Calculated properties

crystal; symmetry; case; theory; remark; result; lab value
Pb6S5Se; P-3m1; -; PBEsol; -; formation energy per atom -0.55 eV/atom; -
Zr₄TaC₅ (zirconium tantalum carbide); I4/mmm; +1.6% [100] uniaxial strain; PBEsol; -; "lattice constant c 23.04 angstrom; ρ 8.079 g/cm^3; nearest-neighbor distance averaged over all atoms 2.275 angstrom; shortest C nearest-neighbour distance 2.213 angstrom; largest C–ligand distance in the first coordination shell 2.381 angstrom; average transverse strain -0.345 %"; -
WMo₃S₈ (tungsten molybdenum sulfide); Pmm2; +1% biaxial strain parallel to (010); optB86b-vdW; -; direction-averaged hole mass m_h (harmonic mean) 0.718 m_0; -
Mg₆ZnS₇ (magnesium zinc sulfide); R3̄m; +2% [0001] uniaxial strain; PBEsol+D3(BJ); -; direction-averaged hole mass m_h (harmonic mean) 0.938 m_0; -
Ge4SSe2Te; Pm; -; rev-vdW-DF2; -; "shortest Se nearest-neighbour distance 2.575 angstrom; largest Se–ligand distance in the first coordination shell 2.620 angstrom"; -
BiFe₂SbO₆; Cm; -2% biaxial strain parallel to (100); PBE; -; "lattice parameter a 5.439 angstrom; unit-cell parameter b 5.273 angstrom; lattice constant c 9.738 angstrom; ρ 6.420 g/cm^3; nearest-neighbor distance averaged over all atoms 1.958 angstrom; shortest Sb nearest-neighbour distance 2.053 angstrom"; -
CaHfS₃ (calcium hafnium sulfide); P3m1; at the lattice parameters of SrHfS₃; LDA; -; theoretical minimum vertical band gap 1.375 eV; -
ZnCd₃Se₄ (zinc cadmium selenide); P4̄3m; -; PBEsol; -; cell volume per atom 26.7 Å^3/atom; -
ZrHfO₄ (zirconium hafnium oxide); P2₁/c; -2.25% [001] uniaxial strain; MACE-MPA-0+D3(BJ) (machine-learned potential); without LO-TO splitting; ω_max(Γ) 760 1/cm; -
GeSi₃; Pmc2₁; applied [001]–[100] shear of +6.75%; r²SCAN; -; "strain energy per atom 15.30 meV/atom; shear stress τ 3.502 GPa"; -
intermetallic Fe₄Co₃Pd; Im3̄m; +3% [111] uniaxial strain; SevenNet-l3i5 (machine-learned potential); -; "strain energy per atom 6.682 meV/atom; uniaxial stress (+ tensile, − compressive) 5.792 GPa"; -
AgTlBi₂O₇ (silver thallium bismuth oxide); I4̄m2; P = 2.5 GPa; PBEsol; -; cell volume per atom 14.5 Å^3/atom; -
intermetallic Fe₁₅Co; Pm3̄m; -; EAM (force field); -; cell volume per atom 11.7 Å^3/atom; -
HfTiTaN₃ (hafnium titanium tantalum nitride); P3̄m1; +0.75% biaxial strain parallel to (0001); LDA; doubtful; strain energy per atom 1.828 meV/atom; -
CdMgW₂O₈ (cadmium magnesium tungsten oxide); P2; -; PBE; -; cell volume per atom 12.2 Å^3/atom; -
intermetallic TiNbCo₄Al₂; P4̄m2; +1% (001) biaxial strain, out-of-plane dimension fixed; PBE; doubtful: the average over energy may be far from the value at the Fermi level itself, and can even change the other way; density of states N(E) averaged over approximately E_F ± 0.2 eV 0.929 states/eV per atom; -
HgZn₃S₄ (mercury zinc sulfide); P3m1; applied [11̄00]–[112̄0] shear of +1.12%; WC; -; theoretical minimum vertical band gap 0.791 eV; -
TlRbNiF4; I4mm; -; LDA+U; -; "direction-averaged hole mass m_h (harmonic mean) 1.579 m_0; largest local spin magnetic moment μ_spin 1.774 μ_B"; -
BaSnCl₄ (barium tin chloride); R3̄m; -; WC; doubtful: it includes the strain energy of another functional's geometry; formation energy per atom -1.81 eV/atom; -
YScInN₃ (yttrium scandium indium nitride); P3m1; -; r²SCAN; -; theoretical band gap 1.60 eV; -
In₂Ga₂AlSb₅ (indium gallium aluminum antimonide); Imm2; -3% biaxial strain parallel to (001); PBE+D3(BJ); -; mean biaxial stress (tension positive) -2.360 GPa; -
LaThW₂B₈ (lanthanum thorium tungsten boride); Amm2; -1.5% biaxial strain parallel to (001); r²SCAN; -; "density of states N(E) averaged over approximately E_F ± 0.4 eV 0.222 states/eV per atom; strain energy per atom 8.330 meV/atom; mean biaxial stress (tension positive) -8.131 GPa"; -
BaB₂ZrO₆; R3̄; +2% biaxial strain parallel to (0001); PBEsol; -; effective mass of electrons 1.02 m_0; -
cubic SrTiO₃; -; -; PBEsol; -; cell volume per atom 11.8 Å^3/atom; volume 11.91 Å³/atom (diffraction)
Ba₂ZrTiO₆ (barium zirconium titanium oxide); P4/mmm; +0.5% biaxial strain parallel to (100); rigid-ion Morse (force field); without LO-TO splitting; ω_max(Γ) 893 1/cm; -
LaFe₂SbO₆; R32; -; PBE; not the ground state; theoretical band gap 0.00 eV; -
K₄NaCl₅ (potassium sodium chloride); I4/m; P = 8 GPa; PBE; without LO-TO splitting; ω_max(Γ) 250 1/cm; -
zinc-blende TiC; F-43m; -; PBE; -; theoretical band gap 0.46 eV; -
intermetallic TiTa; Cmmm; +1% biaxial strain parallel to (001); PBEsol; -; lowest zone-center optical phonon frequency (negative if imaginary) -47.89 1/cm; -
ScBAl₂N₄; P4̄2m; -; PBEsol; -; formation energy per atom -1.17 eV/atom; -
Si₂CGe; P3m1; +1% biaxial strain parallel to (0001); PBEsol; -; cell volume per atom 15.1 Å^3/atom; -
GaAs (gallium arsenide); P6₃mc; at the lattice parameters of InAs; SevenNet-l3i5+D3(BJ) (machine-learned potential); -; "C44 24.26 GPa; Hill-averaged Poisson ratio 0.044; speed of sound (longitudinal, polycrystalline) 3.542 km/s; v_t (polycrystal) 2.447 km/s; Debye temperature from elastic constants 259.4 K"; "unstrained GaAs (F-43m): Poisson's ratio 0.25, longitudinal speed of sound 5150 m/s, transverse speed of sound 3.35 km/s (300 K); unstrained GaAs (cubic, F-43m): Debye temperature 344 K"